First-principles data

Crystal; Symmetry; experiment; Theory; Result
Hf₂Pd₂InBi; I4̄2d, No. 122; -; r²SCAN; "field gradient Vzz (Hf) -8.78 ×10²¹ V/m²; field gradient's asymmetry (Hf) 0.98; quadrupole coupling size (Hf) 715 MHz; highest NQR line (Hf) 137 MHz; field gradient Vzz (In) -1.58 ×10²¹ V/m²; field gradient's asymmetry (In) 0.00"
hexagonal La₂O₃; P3̄m1, No. 164; quadrupole coupling 59 MHz (for La, for ¹³⁹La, by nuclear magnetic resonance, on a powder); r²SCAN; "field gradient Vzz (La) 11.7 ×10²¹ V/m²; field gradient's asymmetry (La) 0.00; quadrupole coupling size (La) 58.3 MHz; highest NQR line (La) 12.5 MHz"
ScCoNiP2; I-4m2; -; r²SCAN; "width of hyperbolic range 0.00 eV; mean interband ε2 from 800 to 2500 nm 42"
Ag2PbCl4; C2/m; -; r2SCAN+rVV10; "hole mass (at 11° from the normal to the ab plane) 0.91 m_e; hole mass (along b) 2.8 m_e; hole mass (at 11° from a) 3.5 m_e"
La₅NiPb₃; P6₃/mcm, No. 193; -; r²SCAN; "mean Bader charge (La) 1.32 e; mean Bader charge (Ni) -1.30 e; mean Bader charge (Pb) -1.76 e"
Hf₂InB; R3̄m, No. 166; -; r²SCAN; "plasma frequency 4.71 eV; rms Fermi velocity 6.13 ×10⁵ m/s; resistivity times mean free path 13.8 ×10⁻¹⁶ Ω m²; lowest plasma frequency 3.30 eV; highest plasma frequency 5.28 eV; resistivity times mean free path along best axis 11.1 ×10⁻¹⁶ Ω m²"
C₁₂H₂₂ClNO₄; P2₁, No. 4; -; r2SCAN+rVV10; "electron mass (along a) 17 m_e; electron mass (along b) 46 m_e"
Y₂CuO₄; I4/mmm, No. 139; -; r²SCAN; volume 12 Å³/atom
Mn₂TeO₆; Pbcm, No. 57; -; r2SCAN+U; "electrons per atom (filled shells, O 2p) 5.0; band centre from the valence band top (filled shells, O 2p) -4.08 eV"
Cs₂Cd₂Te₂S; C2/m, No. 12; -; HSE06; "calculated least direct gap 2.51 eV; calculated band gap with spin-orbit coupling 2.33 eV; calculated least direct gap with spin-orbit coupling 2.33 eV"
Ca₂Pt₃AgGe₄; P4̄m2, No. 115; -; r²SCAN; "mean Bader basin volume (Ca) 13.9 Å³; mean Bader basin volume (Pt) 25.1 Å³; mean Bader basin volume (Ag) 19.5 Å³; mean Bader basin volume (Ge) 17.2 Å³"
La₆Ru₂RhAu; R3, No. 146; -; r²SCAN; volume 30 Å³/atom
CuCoF₇; Imma, No. 74; -; r2SCAN+U; "mean Bader basin volume (Cu) 6.9 Å³; mean Bader basin volume (Co) 6.5 Å³; mean Bader basin volume (F) 13.7 Å³"
Y2Cu(SO4)2(TeO3)2; P-1; -; r²SCAN; "gap slope with pressure 35.4 meV/GPa; calculated gap slope with log volume -2.03 eV; calculated least direct gap slope with log volume -2.05 eV; log moment slope with log volume -0.08; hydrostatic bulk modulus 57.4 GPa"
Sr₅Ag₂In; I4/mcm, No. 140; -; r²SCAN; site moments (In) -0.06 μB
MgTi₂; Cmcm, No. 63; -; r²SCAN; "elastic constant (C11) 180 GPa; elastic constant (C12) 40.3 GPa; elastic constant (C13) 24.6 GPa; elastic constant (C22) 133 GPa; elastic constant (C23) 38.6 GPa; elastic constant (C33) 179 GPa"
C₁₀H₆Cu₂N₄; C2/c, No. 15; -; r2SCAN+rVV10; "electron mass (at 14° from c) 2.6 m_e; electron mass (along b) 5.5 m_e; electron mass (at 14° from the normal to the bc plane) 9.3 m_e"
CsCl-type GdAl; -; -; r²SCAN; "interband ε2 (0.5 eV) 24; interband ε2 (0.75 eV) 15; interband ε2 (1 eV) 18; interband ε2 (1.25 eV) 35; interband ε2 (1.5 eV) 33; interband ε2 (2 eV) 30"
Li3BaSr2BiSb2; Amm2; -; r2SCAN+rVV10; volume 30 Å³/atom
CuTeSe₂; Cm, No. 8; -; r2SCAN+rVV10; "colour CIELAB (L*) 71; colour CIELAB (a*) -1; colour CIELAB (b*) 0.00; colour CIELAB (C*) 1"
C₁₄H₁₃N₃O; P2₁, No. 4; -; r2SCAN+rVV10; "mean Bader basin volume (C) 10.2 Å³; mean Bader basin volume (H) 6.6 Å³; mean Bader basin volume (O) 14.0 Å³; mean Bader basin volume (N) 13.9 Å³"
Ba₁₀CuRu₄O₂₀; I4/m, No. 87; -; r2SCAN+U; volume 15 Å³/atom
CaLaCoO4; I4mm; -; r2SCAN+U; volume 12 Å³/atom
AgAuNb₂Se₄; P3̄m1, No. 164; -; r²SCAN; "electrons per atom (filled shells, Ag 4d) 9.8; band centre from the Fermi level (filled shells, Ag 4d) -4.82 eV; electrons per atom (filled shells, Au 5d) 9.6; band centre from the Fermi level (filled shells, Au 5d) -3.90 eV; electrons per atom (filled shells, Nb 4d) 4.3; band centre from the Fermi level (filled shells, Nb 4d) -2.84 eV"